Simulation summary

SnSi4GeC6 in No. 8 | PET-OMAD-S (machine-learned potential) | volume: 11.5 Å³/atom
ordered MgSi0.25Ge0.75N2 in No. 1 | GGA-PBE | volume: 11.8 Å³/atom
InGa4As4Sb in R3m | PET-OMat-S+D3(BJ) (machine-learned potential) | volume: 25.2 Å³/atom
CuInHfO4 in No. 74 | GGA-PBEsol (remark: doubtful: a reported test of magnetic order or of stability may not show what is said of it) | volume: 12.0 Å³/atom
Ga4Al2As5P in No. 1 | r²SCAN | volume: 22.4 Å³/atom
Na3AgF4 in No. 221 | PET-MAD-S 1.6 (machine-learned potential) | volume: 13.3 Å³/atom
ordered Sc0.5In0.5N in No. 123 | GGA-PBE | volume: 12.3 Å³/atom
Cu3Se2 in P-421m | GGA-PBEsol | volume: 16.9 Å³/atom [experiment: volume = 17.56 Å³/atom (diffraction)]
FeB4 in Pnnm | PET-OMat-S (machine-learned potential) | volume: 7.2 Å³/atom [experiment: volume = 7.28 Å³/atom (diffraction)]
Ca2SiCO6 in No. 155 | PBE+D3 | volume: 13.3 Å³/atom
chalcopyrite CdGeAs2 in I-42d | LDA | volume: 24.8 Å³/atom
NbSSe in No. 160 | PBE+D3(BJ) | volume: 19.7 Å³/atom
ScAlB2N4 in Pm | MACE-MPA-0 (machine-learned potential) | volume: 8.8 Å³/atom
Ca2Mg4As3N in No. 8 | PET-MAD-S 1.6 (machine-learned potential) | volume: 21.0 Å³/atom
TaNbW2SeS7 in Pm | GFN1-xTB (tight binding) | volume: 17.0 Å³/atom
ZrTi3O8 in Cmmm | rigid-ion Morse (force field) | volume: 11.0 Å³/atom
LaRu3Ge2 in P6/mmm | GGA-PBEsol | volume: 17.2 Å³/atom
HfSn3S8 in No. 164 | rVV10 | volume: 23.5 Å³/atom
1T-TaS2 | PBE+D3(BJ) | volume: 18.5 Å³/atom [experiment: TaS2 (Fmm2): volume = 35.06 Å³/atom (diffraction)]
Zn5S4Te in I-4m2 | GGA-PBEsol | volume: 20.8 Å³/atom
ordered NaBr0.25Cl0.75 in No. 221 | PBEsol+D3(BJ) | volume: 21.9 Å³/atom
ordered In0.75Al0.25N in No. 47 | MACE-MPA-0 (machine-learned potential) | volume: 11.9 Å³/atom
ordered In0.8Ga0.2P0.8As0.2 in No. 8 | PET-OMat-S+D3(BJ) (machine-learned potential) | volume: 24.9 Å³/atom
ordered In0.4Ga0.6As0.8Sb0.2 in No. 8 | r²SCAN | volume: 26.1 Å³/atom
Cs4Sn3PbCl12 in No. 229 | MACE-MPA-0 (machine-learned potential) | volume: 36.3 Å³/atom
ordered Al0.5In0.5GaO3 in No. 8 | SevenNet-l3i5 (machine-learned potential) | volume: 11.4 Å³/atom
B20 CoSi in P213 | MACE-MPA-0 (machine-learned potential) | volume: 10.7 Å³/atom
In2AlP3 in No. 156 | PET-OMat-S (machine-learned potential) | volume: 24.5 Å³/atom
Ti3F6Br5Cl in No. 5 | PET-MAD-S 1.6+D3(BJ) (machine-learned potential) | volume: 24.1 Å³/atom
Ba2BiPbO6 in C2/m | LDA | volume: 15.5 Å³/atom
Laves phase KBi2 | PET-OMat-S (machine-learned potential) | volume: 36.8 Å³/atom
InSc2N3 in No. 139 | LDA | volume: 11.4 Å³/atom